Q: What does HSE06+D3 give for InAl3Sb4 (I-42m)?
A: The computed E_g is 1.60 eV.

Task: estimate the HSE06 hybrid DFT result for RbSr5Cr8P8 (P4/mmm).
Answer: computed E_g 0.00 eV

Q: What does r2SCAN meta-GGA give for Y23AgAl8O48 (Pm)?
A: The computed E_g is 1.55 eV.

Task: estimate the HSE06 hybrid DFT result for BaLu2S4 (Pnma).
Answer: computed E_g 2.56 eV

Task: estimate the HSE06 hybrid DFT result for RaBe2As2 (P-3m1).
Answer: computed E_g 0.61 eV

Q: What does HSE06 hybrid DFT give for Cs13LiMgGe16 (P21/c)?
A: The computed E_g is 1.79 eV.

Task: estimate the HSE06 hybrid DFT result for BiAlTeO6 (Pna2_1).
Answer: computed E_g 4.42 eV

Q: What does HSE06 hybrid DFT give for PbCu2S3 (Cc)?
A: The computed E_g is 0.00 eV.

Task: estimate the r2SCAN meta-GGA result for Ba3Ru2O9 (R-3c).
Answer: computed E_g 0.00 eV

Task: estimate the DD-r2SCANH with spin-orbit coupling result for SrCa2B12O21 (Pm).
Answer: computed E_g 10.74 eV

Experiment gives Lu2O2S (P-3m1) a band gap of 4.48 eV (powder, diffuse reflectance).
Task: estimate the HSE06 hybrid DFT result for Lu2O2S (P63/mmc).
Answer: computed E_g 4.04 eV

In experiments on TeO3 (VF3-type rhombohedral (phase I, beta-TeO3), R-3c), the band gap is 3.25 eV (powder).
Q: What does r2SCAN meta-GGA give for tellurium trioxide (R-3m)?
A: The computed E_g is 1.34 eV.

Q: What does HSE06 hybrid DFT give for mullite-type Bi2Al4O9?
A: The computed E_g is 4.10 eV.

Q: What does HSEsol give for Ca2BiVO6 (Cmc2_1)?
A: The computed E_g is 4.24 eV.

Task: estimate the r2SCAN+rVV10 result for niobium oxytrifluoride (Cmcm).
Answer: computed E_g 3.05 eV

Task: estimate the HSE06 hybrid DFT result for NaTaTe2 (P31m).
Answer: computed E_g 0.85 eV

Task: estimate the HSE06 hybrid DFT result for GdIn3Ga8F36 (P321).
Answer: computed E_g 7.09 eV

Task: estimate the HSE06 hybrid DFT result for Ba3Sc2H6O3 (R-3c).
Answer: computed E_g 3.63 eV

Task: estimate the HSE06 hybrid DFT result for Li4CdGe2TeSe6 (Cc).
Answer: computed E_g 2.77 eV

Q: What does HSE06 hybrid DFT give for Zn2Ti3O8 (P6_3mc)?
A: The computed E_g is 4.12 eV.

Task: estimate the HSE06 hybrid DFT result for NaAu3Hf2O6 (C2/m).
Answer: computed E_g 2.93 eV

Q: What does r2SCAN meta-GGA give for Nd3MnSi5 (P-62m) (remark: 4f levels left out)?
A: The computed E_g is 0.00 eV.

Q: What does r2SCAN meta-GGA give for BaCaGe (Pnma)?
A: The computed E_g is 0.48 eV.

Task: estimate the r2SCAN meta-GGA result for RbRh2HgSn5 (I4/mcm).
Answer: computed E_g 0.00 eV